Crystal & Symmetry & System & experiment & Theory & Cell volume per atom [Å³/atom] \\
\hline
Cd3SeTe2 & Imm2 & - & - & PET-MAD-S 1.6 (machine-learned potential) & 33.0 \\
HfSSe & P3m1, no. 156 & - & - & r2SCAN+rVV10 & 23.7 \\
rutile HfO2 & - & - & HfO2 (P21/c): volume = 11.53 Å³/atom (diffraction) & DFT (PBE) & 12.5 \\
InGaO3 & R32, no. 155 & - & InGaO3 (P63/mmc): volume = 11.42 Å³/atom (diffraction) & DFT (PBEsol) & 11.2 \\
Ni2PdSn & Fm-3m, no. 225 & - & - & DFT (PBE) & 14.2 \\
ScTaO4 & P21, no. 4 & (100) biaxial strain, ε = +3% & - & DFT (PBEsol) & 11.2 \\
YSbTe4 & P-6m2, no. 187 & under 3 GPa & - & DFT (PBEsol) & 30.0 \\
L10 AgAu & P4/mmm & -1% uniaxial strain along [100] & - & PET-OMat-S (machine-learned potential) & 17.8 \\
orthorhombic La2TiO5 & - & (010) biaxial strain, ε = -2% & unstrained La2TiO5 (Pnma): volume = 15.46 Å³/atom (293 K, diffraction) & DFT (PBEsol) & 14.8 \\
CuInSn & Amm2, no. 38 & - & - & r2SCAN meta-GGA & 20.7 \\
ordered Cd0.625Mg0.375S0.875Se0.125 & R3m, no. 160 & - & - & DFT (PBE) & 25.4 \\
CsYMn2O6 & P-6m2, no. 187 & - & - & DFT (PBE) & 13.2 \\
Hf3MoN2 & Amm2, no. 38 & +1.2% [001] uniaxial strain & - & DFT (PBE) & 14.7 \\
HfGeZrTiO8 & I-4 & +1.6% biaxial strain in the (001) plane & - & r2SCAN meta-GGA & 10.7 \\
HfSnO4 & P4/mmm, no. 123 & under 4 GPa & - & DFT-LDA & 10.5 \\
GeSi2 & I-4m2, no. 119 & (001) biaxial strain, ε = +1% & - & GFN1-xTB (tight binding) & 23.0 \\
Fe5Pt3 & Im-3m, no. 229 & - & - & DFT (PBE) & 13.8 \\
ZrSi3C4 & P3m1, no. 156 & - & - & GFN1-xTB (tight binding) & 12.6 \\
Ge & P43212, no. 96 & - & volume = 20.45 Å³/atom (diffraction) & Tersoff (force field) & 21.8 \\
PbSi5C4Ge2 & Pmm2, no. 25 & - & - & DFT (PBE) & 15.0 \\
PbSiC2 & P-4m2, no. 115 & - & - & DFT (PBE) & 14.1 \\
AgCoO2 & R-3m, no. 166 & - & - & MACE-MPA-0 (machine-learned potential) & 11.0 \\
Sc3V3N8 & P-6, no. 174 & - & - & r2SCAN meta-GGA & 14.4 \\
Sm2CuS4 & I4/mmm, no. 139 & - & - & PET-OMat-S (machine-learned potential) & 20.9 \\